## In4SbAs3 (P-43m, #215)
r2SCAN results
E_form: -0.34 eV atom⁻¹

## SmMnCoSiC (C2/m, #12)
PBEsol results
volume: 13.3 Å3/atom

## CeCoZn (Pnma)
r2SCAN results
D_calc: 8.43 g/cm3
cohesion energy: 3.57 eV atom⁻¹
D(E_F): 0.81 per eV per atom

## KLi4Br5 (I-4, #82)
r2SCAN+rVV10 results
calculated electronic band gap: 5.19 eV

## Li4LaAl8 (I4/mmm)
PBE results
volume: 18.4 Å3/atom

## Ti3W2B10 (R-3m, #166)
PBE results
bulk elastic modulus: 278 GPa

## LaCeIr4P4 (P4mm)
r2SCAN results
total magnetic moment per atom: 0.00 μB/atom

## SrBeO2 (I-42d, #122)
r2SCAN results
optical dielectric constant calculated with r2SCAN: 3.51

## LiRh2Ir (Imm2, #44)
PBE results
E_form: -0.15 eV atom⁻¹

## Ge2Sb2Te5 (P3m1, #156), gap: HSE06, wavelength: 589, thickness: 500
an independent-particle absorption spectrum (r2SCAN, shifted to HSE06's gap) results
calculated offset of the absorption edge above E_g: 0.01 eV
polarization anisotropy of the absorption onset: 0.03 eV
abs. coeff. (589 nm): 98.43 per μm
photovoltaic efficiency limit for an absorber thickness of 500 nm: 10.3 %
refractive index at 589 nm: 5.12
Δn(589 nm): 1.856
measured: Ge2Sb2Te5 (amorphous): refractive index 3.9 (film, at 780 nm, 298 K)

## Tc3AlC (Pm-3m)
r2SCAN results
E_form: -0.04 eV atom⁻¹

## SrCaMn2O6 (C2221, #20)
r2SCAN+U results
total magnetic moment per atom: 0.00 μB/atom

## Cs2NaInBr6 (Fm-3m, #225)
r2SCAN results
E_form: -1.64 eV atom⁻¹

## CsSbO3 (R-3, #148)
r2SCAN results
total magnetic moment per atom: 0.00 μB/atom

## EuCo2As2 (I4/mmm, #139)
PBE results
total magnetic moment per atom: 1.67 μB/atom
measured: saturation moment per atom 1.406 μB (ThCr2Si2-type tetragonal, 2 K, high-field magnetisation)

## LiMnO4 (Cmcm, #63)
r2SCAN+U results
E_form: -1.30 eV atom⁻¹

## Ba4Ru3O10 (Cmce, #64)
HSE06 results
calculated smallest direct band-gap energy E_g,dir: 1.59 eV

## Ca2Os2Al2B (I4/mmm, #139)
r2SCAN results
E_compound − E_competing phases: 3 meV atom⁻¹

## CsFeO2 (I-42d, #122), transition: Néel
PBE force theorem, mean field results
Néel point from molecular-field theory with force-theorem exchange constants: 2422 K

## MnF2 (Fm-3m)
r2SCAN results
volume: 11.5 Å3/atom
measured: MnF2 (P42/mnm): volume 13.10 Å³/atom (diffraction)

## RbMnF5 (P4/mmm, #123)
r2SCAN+U results
total magnetic moment per atom: 0.00 μB/atom

## Np2Co3Si (P63/mmc, #194)
r2SCAN results
volume: 14.3 Å3/atom

## WSe2 (P63/mmc, #194)
PBE results
calculated smallest direct band-gap energy E_g,dir: 1.53 eV
measured: smallest direct gap 1.69 eV (0 K, reflectance of the A exciton)

## rhombohedral BaBiO3 (R-3, #148)
r2SCAN results
total magnetic moment per atom: 0.00 μB/atom

## KH2PO4 (P1)
r2SCAN+rVV10 results
total magnetic moment per atom: 0.00 μB/atom

## BaAgO2Br (Cmcm)
r2SCANh results
calculated smallest direct band-gap energy E_g,dir: 2.65 eV
D_calc: 5.14 g/cm3
E_compound − E_competing phases: 9 meV atom⁻¹

## Na3Cu3As2 (R-3m)
PBE results
E_form: -0.30 eV atom⁻¹

## TlF3 (Fd-3m, #227)
r2SCAN results
D_calc: 4.47 g/cm3
E_compound − E_competing phases: 65 meV atom⁻¹
cohesion energy: 3.12 eV atom⁻¹
measured: TlF3 (orthorhombic, Pnma): density 8.65 g/cm³

## Ca7Ni8Zn6Ge8 (Fm-3m, #225)
r2SCAN results
E_form: -0.37 eV atom⁻¹

## CdInAlTe4 (I-4, #82)
r2SCAN results
E_form: -0.55 eV atom⁻¹

## NaLi3(SO4)2 (P-3, #147)
r2SCAN results
D_calc: 2.68 g/cm3
E_compound − E_competing phases: 30 meV atom⁻¹
cohesion energy: 4.46 eV atom⁻¹

## YNiGa3Ge (I4mm, #107)
r2SCAN results
D_calc: 6.86 g/cm3
E_compound − E_competing phases: 24 meV atom⁻¹
cohesion energy: 4.06 eV atom⁻¹
D(E_F): 0.36 per eV per atom